Simulation summary

Q: What does HISS give for a neutral phosphorus interstitial (P_i) in tetragonal Al7P2As5 (I-4m2) (70-atom cell)?
A: The calculated widest gap near the Fermi level is 1.491 eV, the calculated gap between filled and empty levels is 1.491 eV, the net spin moment of the cell is 1 μB and the largest spin moment on one atom is 0.304 μB.

Q: What does HSE06 give for a neutral aluminum interstitial (Al_i) in rhombohedral Ga3Al4P7 (R3) (28-atom cell)?
A: The calculated widest gap near the Fermi level is 1.255 eV and the calculated gap between filled and empty levels is 0.000 eV.

Q: What does r2SCAN give for a neutral tin-site vacancy (V_Sn) (3-fold site) in monoclinic Sn2OF2 (C2/m) (30-atom cell)?
A: The calculated widest gap near the Fermi level is 1.467 eV and the calculated gap between filled and empty levels is 1.467 eV.

Q: What does HSE06 give for monoclinic Cd3Zn2S2Te3 (Cm)?
A: The calculated widest gap near the Fermi level is 0.801 eV and the calculated gap between filled and empty levels is 0.801 eV.

Task: estimate the r²SCAN+D3(BJ) result for N substituting for O (next to 3 Ge) in TiGeO4 (Pmmm) (12.5% N).
Answer: calculated widest gap near the Fermi level 1.613 eV and calculated gap between filled and empty levels 1.613 eV

Q: What does HISS give for cadmium substituting for indium (Cd_In) in hexagonal GdInO3 (P63cm) (1 in 6)?
A: The calculated widest gap near the Fermi level is 3.017 eV, the calculated gap between filled and empty levels is 0.944 eV, the net spin moment of the cell is 41 μB and the largest spin moment on one atom is 6.937 μB.

Q: What does PBEsol give for monoclinic Ba2BiNbO6 (C2/m)?
A: The calculated widest gap near the Fermi level is 1.978 eV and the calculated gap between filled and empty levels is 1.978 eV.
Experimentally, Ba2BiNbO6 (double perovskite, R-3) has a band gap of 2.8 eV (film, 300 K, UV-vis-NIR absorption).

Task: estimate the PBEsol result for Mg12CSe11 (Cc) (middle pair).
Answer: calculated widest gap near the Fermi level 1.468 eV and calculated gap between filled and empty levels 0.601 eV

Task: estimate the HSE06+D3(BJ) result for bromine substituting for sulfur (Br_S) (site 1 of 3) in orpiment (As2S3) (1 in 24).
Answer: calculated widest gap near the Fermi level 1.706 eV and calculated gap between filled and empty levels 0.000 eV
Experiment gives undoped As2S3 (monoclinic, P21/c) a band gap of 2.5 eV.

Q: What does HSE06 give for zinc substituting for zirconium (Zn_Zr) in Ruddlesden-Popper Ba2ZrO4 (1 in 5)?
A: The calculated widest gap near the Fermi level is 3.510 eV, the calculated gap between filled and empty levels is 0.765 eV, the net spin moment of the cell is 2 μB and the largest spin moment on one atom is 0.666 μB.

Task: estimate the PBEsol result for aluminum substituting for boron (Al_B) in rhombohedral BaB2GeO6 (R-3) (12.5% Al).
Answer: calculated widest gap near the Fermi level 3.971 eV and calculated gap between filled and empty levels 3.971 eV

Task: estimate the rVV10 result for manganese substituting for antimony (Mn_Sb) in rhombohedral SnSb2Te4 (R-3m) (1 in 8) (remark: doubtful: the moment doesn't fit the electron count, so bands are partly filled on this k-mesh).
Answer: calculated widest gap near the Fermi level 0.229 eV and calculated gap between filled and empty levels 0.000 eV